DFT results

When Zr3Co3Zn2Hg in Amm2 is calculated with hybrid DFT (HSE06), the DOS within ~0.4 eV of EF is 0.425 states/eV per atom, the spin polarisation in the vicinity of the Fermi level is 14.30 % and the max. atomic spin moment ms is 1.810 μB.

We ran r2SCAN+SOC on ordered Ta0.5Nb0.5Mo6 in R-3 and found that its DOS within ~0.4 eV of EF is 0.516 states/eV per atom.

When ordered Hf0.2Zr0.8SeTe in P3m1 is calculated with SCAN+rVV10, the DOS within ~0.4 eV of EF is 0.225 states/eV per atom.

When Zr4Co3NiSi4 in Pm (shear strain of +0.75% between the [010] and [001] directions) is calculated with DFT (PBEsol), the DOS within ~0.4 eV of EF is 0.705 states/eV per atom, the E_strained − E_unstrained is 0.319 meV/atom and the σ_shear is 0.939 GPa.

When V6MnCo in Cmmm (pressure: 5 GPa) is calculated with HISS, the DOS within ~0.4 eV of EF is 0.632 states/eV per atom.

When Lu3IrCo2 in P-3m1 is calculated with DFT (PBEsol), the DOS within ~0.4 eV of EF is 0.534 states/eV per atom, the spin polarisation in the vicinity of the Fermi level is -0.38 % and the max. atomic spin moment ms is 0.545 μB.

We ran HISS on FePdSe4 in P21/c and found that its DOS within ~0.4 eV of EF is 0.349 states/eV per atom.

When ordered YAuSi0.25Ge0.75 in Cm is calculated with optB88-vdW, the DOS within ~0.4 eV of EF is 0.432 states/eV per atom.

We ran DFT (r2SCAN) on ordered In1.5Al1.5N2As in P3m1 and found that its DOS within ~0.4 eV of EF is 0.136 states/eV per atom.

When Hf6Zn4InPb in I4/mmm (+1% biaxial strain in the (001) plane) is calculated with DFT (PBEsol), the DOS within ~0.4 eV of EF is 0.745 states/eV per atom, the E_strained − E_unstrained is 1.555 meV/atom and the mean in-plane stress σ∥ (positive = tensile) is 1.253 GPa.

When CrPd9Au2 in I4/mmm (I4/mmm-ordered, unlike-pair fraction 67%) is calculated with mBEEF (remark: doubtful), the DOS within ~0.4 eV of EF is 1.156 states/eV per atom and the max. atomic spin moment ms is 3.522 μB.

We ran DFT (PBEsol) on VAu4 in C2/m (-2.4% biaxial strain parallel to (001)) and found that its DOS within ~0.4 eV of EF is 0.753 states/eV per atom, its max. atomic spin moment ms is 1.960 μB, its E_strained − E_unstrained is 11.27 meV/atom and its mean in-plane stress σ∥ (positive = tensile) is -4.497 GPa. In the lab, unstrained VAu4 (I4/m) shows an ordered moment of 1 μB (for V, pulsed-field magnetization).

When bcc iron (spin spiral with a rotation angle of 120°) is calculated with DFT (PBEsol), the DOS within ~0.4 eV of EF is 1.260 states/eV per atom, the max. atomic spin moment ms is 1.953 μB and the energy difference E − E(ferromagnetic start) is 135.5 meV per Fe atom. Experimentally, Fe (Im-3m) has an ordered moment of 2.18 μB (for Fe, net of 3d and 4s parts, neutron diffraction).

We ran DFT (PBEsol) on HfCuGa in Pnma and found that its DOS within ~0.4 eV of EF is 0.611 states/eV per atom.

We ran DFT (r2SCAN) on Mn3FeCo2Ni6 in Pmm2 (+2% biaxial strain parallel to (001)) (remark: doubtful: it relaxed to a cell whose proportions differ from the given one's by over 8%) and found that its DOS within ~0.4 eV of EF is 0.571 states/eV per atom, its spin polarisation in the vicinity of the Fermi level is -49.31 %, its max. atomic spin moment ms is 3.688 μB, its E_strained − E_unstrained is 9.204 meV/atom and its mean in-plane stress σ∥ (positive = tensile) is 6.251 GPa.

We ran SCAN on Ta2Sn3S6Se4 in P3m1 (pressure: 1.5 GPa) and found that its DOS within ~0.4 eV of EF is 0.256 states/eV per atom.